{"formula": "AuAg3In", "sg": "#8", "xc": "SevenNet-l3i5 (machine-learned potential)", "cell volume per atom [Å3/atom]": 19.2}
{"formula": "PbSi2Ge3", "sg": "#44", "xc": "PET-OMat-S (machine-learned potential)", "cell volume per atom [Å3/atom]": 25.0}
{"formula": "InGa2Al3N6", "sg": "#157", "xc": "PBE+D3", "cell volume per atom [Å3/atom]": 11.6}
{"formula": "delta-AuSn", "xc": "PET-OMAD-S (machine-learned potential)", "cell volume per atom [Å3/atom]": 22.5, "experiment": "volume 22.35 Å³/atom (diffraction)"}
{"formula": "L12 AuAg3", "xc": "EAM (force field)", "cell volume per atom [Å3/atom]": 16.8}
{"formula": "AuAlGa", "sg": "#216", "xc": "PET-MAD-S 1.6 (machine-learned potential)", "cell volume per atom [Å3/atom]": 18.5}
{"formula": "PbSnCl4", "sg": "#166", "xc": "DFT-PBEsol", "cell volume per atom [Å3/atom]": 26.9}
{"formula": "ordered Hf0.5Zr0.5S2", "sg": "#12", "xc": "PET-OMat-S+D3(BJ) (machine-learned potential)", "cell volume per atom [Å3/atom]": 21.7}